Computed values

At the HSE06 level, PbBr2 (Fm-3m) (remark: without LO-TO splitting) shows a highest phonon wavenumber at q = 0 (without LO–TO splitting) of 112 cm⁻¹.

As measured, SSn (Pnma) has a band gap of 1.06 eV (single crystal, 300 K, indirect, XPS and IPES). At the HSE06 level, orthorhombic SSn (Pnma) shows a computed Eg of 1.38 eV.

At the PBEsol level, Ge4SSeTe2 (R-3m) shows a lowest zone-center optical phonon frequency (negative if imaginary) of -94.80 cm⁻¹.

According to r2SCAN, Cd₂Hg₂MgSe₅ (I4̄m2) (under uniaxial strain of -1.2% in the [110] direction) has a strain energy per atom of 0.301 meV per atom and a uniaxial stress (tension positive) of -0.276 GPa.

Experiment gives CaF2 (Fm-3m) a = 5.46 Å (host lattice for dilute Eu2+ doping) and a density of 3.18 g/cm³ (CaF2 type). At the r2SCAN level, fluorite CaF₂ shows a unit cell dimension a of 5.439 Å, a density of 3.223 g/cm^3, an average distance from each atom to its closest neighbor of 2.355 Å, a shortest F–neighbor distance in the first coordination shell of 2.355 Å and a longest F bond length in the first coordination shell of 2.355 Å.

According to r2SCAN, Mg3BN3 (P63/mmc) (+3% uniaxial strain along [1-100]) has a ⟨ε⊥⟩ of -0.876 %.

According to r2SCAN, Y6C3Se2S (C2/m) (+1.5% biaxial strain in the (001) plane) has a lowest zone-center optical phonon frequency (negative if imaginary) of 114.6 cm⁻¹.

At the r²SCAN+SOC level, AlCuSSe (Cc) shows a formation energy of -0.87 eV atom⁻¹.

According to DD-r²SCANH, BaNb₂O₈Ti (P3̄m1) (under uniaxial strain of -1.5% in the [112̄0] direction) has a computed Eg^dir of 5.671 eV.

According to r2SCAN, BaCdIn₃ (I4̄m2) has a volume per atom of 29.4 Å³ per atom.

As measured, MnRu2Sb (Fm-3m) has an ordered moment of 4.4 μB (for Mn, neutron diffraction). According to HSE06, Heusler MnRu₂Sb has an average DOS within approximately ±0.2 eV of the Fermi level of 0.320 states/eV per atom, a spin polarisation in the vicinity of the Fermi level of 63.70 % and a largest single-site spin moment (m_max) of 4.153 Bohr magnetons.

According to PBEsol, Al₅AsP₂Sb₂ (R3m) has a volume per atom of 24.2 Å³ per atom.